Computed values

When MnP-type nickel monosilicide (#62) (ε_[001] = +2%, uniaxial) is calculated with PET-OMat-S (machine-learned potential) (remark: doubtful: it relaxed to a cell whose proportions differ from the given one's by over 8%), the atomic volume is 12 Å3/atom. Experiment gives unstrained NiSi (Pnma) a volume of 12.10 Å³/atom (diffraction).
When 21R-carborundum (#160) (biaxial ε∥ = -0.8%, (0001) plane) is calculated with PET-MAD-S 1.6 (machine-learned potential), the atomic volume is 10 Å3/atom. In experiments on unstrained SiC (P3m1), the volume is 10.34 Å³/atom (diffraction).
We ran PET-OMat-S (machine-learned potential) on ordered In0.5Ga0.5N (#156) and found that its atomic volume is 14 Å3/atom.
When Mo2W2S5Se3 (#156) is calculated with GFN1-xTB (tight binding) (remark: doubtful: it relaxed to a cell whose proportions differ from the given one's by over 8%), the atomic volume is 18 Å3/atom.
We ran PBEsol on SrCaTa2O6 (Imm2) (-3.6% biaxial strain in the (001) plane) and found that its atomic volume is 12 Å3/atom.
When MoHfK2O6 (#123) is calculated with PBEsol, the atomic volume is 13 Å3/atom.
We ran optB88-vdW on MoSSe (#156) and found that its atomic volume is 20 Å3/atom.
We ran MACE-MPA-0 (machine-learned potential) on Sn2HfSiO8 (#65) (biaxial ε∥ = -1.5%, (001) plane) and found that its atomic volume is 11 Å3/atom.
When Co3Fe5 (#229) (biaxial ε∥ = +3%, (111) plane) is calculated with PBEsol, the atomic volume is 11 Å3/atom.
When Ga2La4N5 (#12) is calculated with PBEsol, the atomic volume is 17 Å3/atom.
When Zr5HfC3N3 (#8) is calculated with PET-OMAD-S (machine-learned potential), the atomic volume is 12 Å3/atom.
When ordered PbTe0.5S0.5 (#115) is calculated with PBE, the atomic volume is 43 Å3/atom.